Calculated properties

formula, space group, theory, cell volume per atom [A^3/atom], experiment
Y5TeSe5, C2/m, r2SCAN+rVV10, 26.6, -
ScTeBr, Pmmn, r2SCAN+rVV10, 30.3, -
BrClH2Rb4, P2/m, r2SCAN+rVV10, 32.1, -
lithium niobium oxide Li7Nb8O24, P1, DFT (r2SCAN), 10.9, -
Nd4Rh4Ge3, C2/c, DFT (r2SCAN), 20.6, -
calcium magnesium chloride Ca5Mg3Cl16, Cm, r2SCAN+rVV10, 26.1, -
KRbS3Si, C2/m, r2SCAN+rVV10, 27.7, -
intermetallic Ti4IrZn, C2/m, DFT (r2SCAN), 15.7, -
Pb6(Te2O6)(TeO3)2Br4, C2/m, DFT (r2SCAN), 20.1, "volume 19.83 Å³/atom (296 K, diffraction)"
intermetallic RhPd6Au, P4/mmm, DFT (r2SCAN), 15.2, -
barium ruthenium antimonide BaRu2Sb2, I4/mmm, r2SCAN+rVV10, 24.1, -
lanthanum rhodium palladium antimonide La2RhPd4Sb3, P-4m2, DFT (r2SCAN), 21.7, -
rubidium zinc oxide Rb6ZnO4, P63mc, DFT (r2SCAN), 21.2, -
HgZn2TeO6, C2/c, DFT (r2SCAN), 14.2, -
intermetallic CaZrPt, P4/nmm, DFT (r2SCAN), 25.6, -
C6H12O2N2, P-1, r2SCAN+rVV10, 7.5, "volume 8.27 Å³/atom (273 K, diffraction)"
intermetallic Ca2Ni4InSn3, P-4m2, DFT (r2SCAN), 19.7, -
sodium magnesium osmium oxide Na3Mg2OsO6, C2/m, DFT (r2SCAN), 10.7, -
Na2Zn(SO4)2·4H2O, P21/c, DFT (r2SCAN), 9.8, "volume 9.85 Å³/atom (170 K, diffraction)"
Y6NpO12, R-3, DFT (r2SCAN), 14.0, -
intermetallic LaY3Mg2, P4/mmm, DFT (r2SCAN), 30.4, -
SrZn3Al2, Cmcm, DFT (r2SCAN), 19.5, -
intermetallic ZnGa6Al12, R-3, DFT (r2SCAN), 17.3, -
intermetallic MgAu8In2, C2/m, DFT (r2SCAN), 18.2, -